[DFT (r2SCAN)] In3Np [Pm-3m, #221]: maximum atomic magnetic moment μ_max = 3.84 μ_B, net magnetization = 0.00 T, Fermi-level spin polarization magnitude = 0.00 %; vs expt.: ordered moment = 1.5 μB (for Np, 4 K, Mössbauer spectroscopy)
[r2SCAN+D4] Ge2As2Te5 [P-3m1, #164]: mass density = 6.28 g/cm3, energy relative to the most stable decomposition products = 39 meV/atom; vs expt.: density = 6.3 g/cm³ (trigonal, X-ray density)
[Boltzmann equation in r2SCAN+U] MgFe2Mo2O8Cl2 [C2/m]: off-diagonal share of the phonon thermal conductivity at 300 K in an r2SCAN+U BTE calculation = 20.00 %, mean relative phonon linewidth at 300 K (BTE, r2SCAN+U) = 4.70 %
[r2SCAN+D4] Sb2AsSe2 [C2/m, #12]: calculated E_gap = 0.2 eV
[DFT (PBEsol)] ZrHfN2 [R-3m, #166], (10-14) slab: surface formation energy = 1.7 J/m^2
[DFT (r2SCAN)] LiZn3Ga [Cmcm], (150) surface: electron work function = 4.1 eV
[hybrid DFT (HSE06)] AlGa3N4 [Pmn2_1, #31]: volume = 11 Å3/atom
[DFT (r2SCAN)] GaCo8Fe4Si3 [R-3m, #166]: total magnetic moment per atom = 1.4 μ_B/atom
[r2SCAN+rVV10] MgSiAsP [I2_12_12_1, #24]: total magnetic moment per atom = 0.0 μ_B/atom
[hybrid DFT (HSE06)] wurtzite-kesterite copper zinc silicon sulfide: calculated direct band gap = 3.06 eV; vs expt.: Cu2ZnSiS4 (wurtz-stannite, Pmn21): smallest direct gap = 3.48 eV (single crystal, E parallel to c, extrapolated to 0 K, piezoreflectance)
[DFT (r2SCAN)] Pd4La3Ge4 [Immm, #71]: calculated E_gap = 0.0 eV; vs expt.: band gap = 0 eV (a metal, no gap)
[r2SCAN+rVV10] Na2MgSnTe4 [I-42m]: calculated Kane energy at the minimum direct band gap = 0.00 eV
[DFT (r2SCAN)] CsTh2P3O12 [C2/c, #15]: compression modulus = 98 GPa
[PBEsol, with HSE06's band energies] chalcopyrite magnesium silicon arsenide: relative contribution of acoustic phonons to the resistivity for conduction electrons, to the nearest 5 per cent = 15 %, electron transport lifetime τ_tr = 110 fs, μ_n from full matrix elements, maximum over axes = 580 cm² V⁻¹ s⁻¹, abs(S) at n_e = 10¹⁸ cm⁻³ (same model) = 310 μV/K, electron density-of-states effective mass (HSE06) = 0.34 mₑ, electron mobility perpendicular to the c axis in a tetragonal, trigonal or hexagonal crystal = 580 cm² V⁻¹ s⁻¹
[G0W0 with spin-orbit coupling] yttrium oxycyanamide [P-3m1, #164]: calculated E_gap = 5.9 eV
[strained cells' levels (r2SCAN, without spin-orbit coupling)] Ba5OS4 [I4]: electron DP constant = 3.3 eV